DFT results

Q: What does vdW-DF-cx give for rhombohedral Sn2AsI in R-3m, #166 (pressure: 6 GPa)?
A: The mean density of states in a window of roughly ±0.2 eV centred on EF is 0.165 states/eV per atom and the average Fermi velocity is 6.198 10⁵ m/s.

Task: estimate the GGA-PBEsol result for 2H-SiC (B4-type starting model) (remark: doubtful: it includes the strain energy of another functional's geometry).
Answer: formation energy -0.27 eV atom⁻¹
In experiments on SiC (phase not stated), the formation enthalpy is -0.338 eV/atom (298 K, marked uncertain).

Q: What does GGA-PBE give for CuPt-ordered In2AsSb in R3m (+2.4% shear strain between [1-100] and [11-20])?
A: The ⟨dNN⟩ is 2.725 Å, the shortest Sb nearest-neighbour distance is 2.816 Å and the longest Sb–neighbour distance in the first coordination sphere is 2.872 Å.

Q: What does GW (G₀W₀@PBE) give for rhombohedral perovskite AlLaO3?
A: The calculated band gap Eg is 5.81 eV.
As measured, it has a band gap of 5.6 eV (single crystal, optical measurement).

Task: estimate the PET-OMat-S (machine-learned potential) result for rhombohedral ordered KCl0.8I0.2 in R-3m, #166.
Answer: wavenumber of the lowest-lying optical phonon at the Brillouin zone centre (negative if imaginary) 35.33 cm-1

Q: What does GGA-PBEsol give for trigonal ordered Mg0.25Zn0.75O in P3m1, #156 (+2% axial strain in the [0001] direction)?
A: The a is 3.231 Å, the unit-cell edge length c is 10.57 Å, the D_calc is 4.942 g/cm³, the ⟨dNN⟩ is 1.977 Å, the shortest Mg nearest-neighbour distance is 1.964 Å and the longest Mg–neighbour distance in the first coordination sphere is 1.993 Å.

Q: What does GGA-PBEsol give for orthorhombic Co4Ir2TaW in Amm2, #38?
A: The formation energy is -0.30 eV atom⁻¹.

Task: estimate the HSEsol result for rhombohedral ordered ScIn0.5Ga0.5Se3 in R3, #146.
Answer: calculated band gap Eg 1.08 eV

Q: What does WC give for monoclinic ordered In0.375Al0.625 in P2/m, #10?
A: The calculated band gap Eg is 0.00 eV.

Q: What does r²SCAN give for tetragonal Ta3As5 in P4/mmm, #123?
A: The mean density of states in a window of roughly ±0.2 eV centred on EF is 0.684 states/eV per atom.

Q: What does HSE06@PBE give for SiO2 in P6222 (+2% uniaxial strain along [0001])?
A: The calculated Eg^dir is 7.623 eV.
In experiments on unstrained SiO2 (P42/mnm), the optical gap is 8.75 eV (single crystal, 290 K, optical absorption threshold).

Task: estimate the GFN1-xTB (tight binding) result for hexagonal diamond Si (+2.4% axial strain in the [0001] direction).
Answer: V/N 22.4 Å^3/atom
In experiments on unstrained Si (Fd-3m), the volume is 20.02 Å³/atom (diffraction).

Task: estimate the GW (G₀W₀@PBE) result for rock-salt MgS (+1.5% (001) biaxial strain).
Answer: calculated band gap Eg 4.06 eV

Q: What does rev-vdW-DF2 give for tetragonal GaKO2 in P4/mmm, #123?
A: The D_calc is 3.936 g/cm³, the ⟨dNN⟩ is 2.138 Å, the a is 3.848 Å, the unit-cell edge length c is 4.012 Å and the avg. NN distance at the K site (4 neighbors) is 2.780 Å.
In experiments on GaKO2 (Pbca), the density is 3.78 g/cm³.

Task: estimate the MACE-MPA-0 (machine-learned potential) result for orthorhombic ordered Ta0.5Nb0.5N in Pmm2, #25.
Answer: compression modulus 410 GPa

Task: estimate the GGA-PBEsol result for tetragonal Ga2AgLiS4 in I-42m, #121.
Answer: a 5.242 Å, unit-cell edge length c 11.73 Å, D_calc 3.942 g/cm³, ⟨dNN⟩ 2.329 Å, shortest Ga nearest-neighbour distance 2.293 Å and longest Ga–neighbour distance in the first coordination sphere 2.293 Å

Task: estimate the GGA-PBE result for a sheet of SnReS4.
Answer: work function 5.45 eV

Q: What does LAK give for trigonal MoHfCaO6 in P312, #149?
A: The calculated Eg^dir is 3.254 eV.

Q: What does r²SCAN+rVV10 give for trigonal ordered Zr0.5Ti0.5S1.5Se0.5 in P3m1, #156 (remark: doubtful: it includes the strain energy of another functional's geometry)?
A: The formation energy is -1.63 eV atom⁻¹.

Task: estimate the rev-vdW-DF2 result for tetragonal Sn3CuO4 in P4mm, #99.
Answer: D_calc 5.994 g/cm³, ⟨dNN⟩ 2.136 Å, a 3.844 Å, unit-cell edge length c 9.065 Å and avg. NN distance at the Cu site (4 neighbors) 1.955 Å

Q: What does GGA-PBE give for tetragonal Al3As2Sb in I-4m2, #119 (-1.5% axial strain in the [001] direction)?
A: The calculated Eg^dir is 1.138 eV.

Task: estimate the RPBE result for face-centered cubic Ta (remark: doubtful: it includes the strain energy of another functional's geometry).
Answer: energy relative to the body-centred cubic (bcc) structure 232.3 meV per atom

Q: What does GGA-PBE give for orthorhombic NiWSi in Amm2, #38 (+3% shear, axes [010] and [100])?
A: The ⟨dNN⟩ is 2.416 Å, the shortest W nearest-neighbour distance is 2.648 Å and the longest W–neighbour distance in the first coordination sphere is 2.991 Å.

Task: estimate the PBE+U result for orthorhombic V2Fe2CoO8 in Cmce, #64.
Answer: net spin moment 0.85 μB per atom